Computed values

chalcopyrite manganese germanium diphosphide
functional: BEEF-vdW
energy of formation: -0.16 eV per atom

Heusler Pd2HfAl (Fm-3m)
functional: PBE
longitudinal speed of sound: 4.15 km/s
transverse speed of sound: 1.33 km/s
Debye temperature: 177 K
experimental value: Debye temperature = 177 K (cubic Heusler, calorimetric, heat capacity)

GdScO3 (Pnma)
functional: optB88-vdW
remark: in its own antiferromagnetic order
net moment: 0.00 μB per atom

RbBi2 (Fd-3m)
functional: BLYP
volume: 41.2 Å³ per atom